First-principles data

WMo2NbSe8 (P-6m2) by LDA → DOS within ~0.4 eV of EF 0.211 states/eV per atom
PbSi5Ge6 (#156), ε = +2% along [0001], all other strain components zero by PBE → DOS within ~0.4 eV of EF 0.139 states/eV per atom, strain-induced change in total energy 3.196 meV atom⁻¹, stress along the uniaxial loading direction (positive for tension) 2.264 GPa
GeBiSbTe4 (#12), +1% (010) biaxial strain by r2SCAN (remark: doubtful: the average over energy may be far from the value at the Fermi level itself, and can even change the other way) → DOS within ~0.4 eV of EF 0.411 states/eV per atom
VMo3Se8 (#25), sheared by +3% between the [001] and [010] axes by PBE+D2 → DOS within ~0.4 eV of EF 0.284 states/eV per atom
FeMgO2 (#47), +0.5% (001) biaxial strain by PBEsol (remark: doubtful) → DOS within ~0.4 eV of EF 0.699 states/eV per atom
Zr2Pb3Se7 (#139), same cell size and shape as Pb3Zr2S7 by PBEsol → DOS within ~0.4 eV of EF 0.270 states/eV per atom
Sn2CdAu (#164) by PBE → DOS within ~0.4 eV of EF 0.371 states/eV per atom
ZrHfN2 (#38) by PBE → DOS within ~0.4 eV of EF 0.251 states/eV per atom
W4RbCsN12 (#216) by PBEsol (remark: doubtful: the average over energy may be far from the value at the Fermi level itself, and can even change the other way) → DOS within ~0.4 eV of EF 0.989 states/eV per atom
CaPb2 (P63/mmc) by LDA → DOS within ~0.4 eV of EF 0.456 states/eV per atom, maximum zone-centre phonon frequency ω_max of the modelled cell 197.8 cm⁻¹
manganese diboride (#191), -1.6% (0001) biaxial strain by r2SCAN → DOS within ~0.4 eV of EF 0.149 states/eV per atom, maximum local spin moment 2.776 Bohr magnetons; vs observed: unstrained MnB2 (P6/mmm): ordered moment 2.6 μB (powder, for Mn, neutron diffraction)
PtPdGeSi (#6), uniaxial strain ε = -2.4% along [001] by r2SCAN → DOS within ~0.4 eV of EF 0.253 states/eV per atom, strain-induced change in total energy 5.230 meV atom⁻¹, stress along the uniaxial loading direction (positive for tension) -4.463 GPa
vanadium dioxide (#141) by MS2 → DOS within ~0.4 eV of EF 0.406 states/eV per atom, spin polarization P close to the Fermi level 99.98 %, maximum local spin moment 1.100 Bohr magnetons
Au2Ba3 (#148) by PBEsol → DOS within ~0.4 eV of EF 0.848 states/eV per atom
Pd4PtCo4Fe3 (#25) by vdW-DF-C09 → DOS within ~0.4 eV of EF 0.844 states/eV per atom, spin polarization P close to the Fermi level -57.19 %, maximum local spin moment 2.934 Bohr magnetons
Ta2HfN3 (#10) by SCAN → DOS within ~0.4 eV of EF 0.343 states/eV per atom
In10Rh2ZrCa (#47), uniaxial strain ε = -2.4% along [001] by PBE → DOS within ~0.4 eV of EF 0.411 states/eV per atom, strain-induced change in total energy 3.762 meV atom⁻¹, stress along the uniaxial loading direction (positive for tension) -2.170 GPa
NbTaCN (#31) by PW91 → DOS within ~0.4 eV of EF 0.500 states/eV per atom
W4Se3Te5 (#6) by rev-vdW-DF2 → DOS within ~0.4 eV of EF 0.264 states/eV per atom
Fe3Mn3HfSiGe5 (#3), +0.8% (100) biaxial strain by AM05 → DOS within ~0.4 eV of EF 0.714 states/eV per atom, spin polarization P close to the Fermi level -23.55 %, maximum local spin moment 1.776 Bohr magnetons
Al5Co2 (#194), +2.4% biaxial strain in (0001), no Poisson relaxation by PBE → DOS within ~0.4 eV of EF 0.304 states/eV per atom
SnTa3Te6 (#193) by PBE (remark: doubtful) → DOS within ~0.4 eV of EF 0.370 states/eV per atom
Pt3P (#82) by vdW-DF-cx → DOS within ~0.4 eV of EF 0.569 states/eV per atom
Hf3CN2 (#182), +1.6% (0001) biaxial strain by PBEsol → DOS within ~0.4 eV of EF 0.289 states/eV per atom, strain-induced change in total energy 11.64 meV atom⁻¹, average in-plane stress (σxx + σyy)/2 (tensile > 0) 9.860 GPa